Simulation summary

AuCs₂O₆Pt (space group Fm-3m, No. 225), pressurized to 10 GPa
functional: PET-OMat-S (machine-learned potential)
volume: 14.1 Å³/atom

AsGaInP (space group Pmm2, No. 25)
functional: AM05
volume: 24.4 Å³/atom

CoNi₂RuSi₄ (space group Pm, No. 6), pressurized to 6 GPa
functional: r²SCAN
volume: 11.9 Å³/atom

Fe₂Ni (space group Fmmm, No. 69)
functional: MEAM (force field)
volume: 11.6 Å³/atom

AlGaO₆Sc₂ (space group R-3, No. 148), pressurized to 15 GPa
functional: PBE
volume: 9.6 Å³/atom

orthorhombic N₂SnZn (space group Pna2₁, No. 33)
functional: PBE
volume: 13.9 Å³/atom

CrSi₂ (space group Fm-3m, No. 225)
functional: PBE
volume: 15.2 Å³/atom
expt.: CrSi2 (P6422): volume = 12.02 Å³/atom (diffraction)

Cu5Co3 (space group P-6m2)
functional: PBE
volume: 12.6 Å³/atom

MgZn4O5 (space group I-4m2), -0.75% uniaxial strain along [001]
functional: SevenNet-0 (machine-learned potential)
volume: 12.4 Å³/atom

ClKPTi (space group R3m, No. 160), ε_[0001] = -4.5%, uniaxial
functional: PBEsol
volume: 21.4 Å³/atom

Au₇Cu₃ (space group C2, No. 5), -3% biaxial strain parallel to (100)
functional: EAM (force field)
volume: 14.7 Å³/atom

AlGa₂InSb₄ (space group R3m, No. 160)
functional: MACE-MPA-0 (machine-learned potential)
volume: 31.3 Å³/atom

ScNbO4 (space group Cmmm)
functional: PBE
volume: 12.1 Å³/atom

AuCoLi₂Mg₄ (space group R-3m, No. 166), ε_[0001] = -2.4%, uniaxial
functional: MACE-MPA-0 (machine-learned potential)
volume: 16.6 Å³/atom

Ta₂W (space group Fmmm, No. 69), ε_[100] = +1.5%, uniaxial
functional: LDA
volume: 16.5 Å³/atom

Mo₃S₄Se₄Ta (space group P3m1, No. 156)
functional: PBE+D3(BJ)
volume: 18.9 Å³/atom

AlLaO₆Sc₂ (space group R3, No. 146)
functional: SevenNet-0 (machine-learned potential)
volume: 12.3 Å³/atom

L1₂-ordered AgPt₃, ε_[001] = -3%, uniaxial
functional: EAM (force field)
volume: 15.0 Å³/atom
expt.: unstrained AgPt3 (Pm-3m): volume = 14.83 Å³/atom (diffraction)

F₂SSn (space group P4/mmm, No. 123)
functional: AM05
volume: 22.6 Å³/atom

WNb3Si4 (space group Pm)
functional: PET-MAD-S 1.6 (machine-learned potential)
remark: doubtful: it relaxed to a cell whose proportions differ from the given one's by over 8%
volume: 14.9 Å³/atom

CsCl-type RuSc
functional: PBEsol
volume: 15.9 Å³/atom
expt.: volume = 16.43 Å³/atom (diffraction)

HgMgS₂ (space group R3m, No. 160)
functional: revPBE+D3(BJ)
volume: 23.6 Å³/atom

Pb₂Pd (space group I4/mcm, No. 140)
functional: r²SCAN
volume: 23.5 Å³/atom
expt.: volume = 22.95 Å³/atom (diffraction)

L10 FeNi, initial space group Cmmm
functional: PBEsol
volume: 10.7 Å³/atom
expt.: volume = 11.49 Å³/atom (diffraction)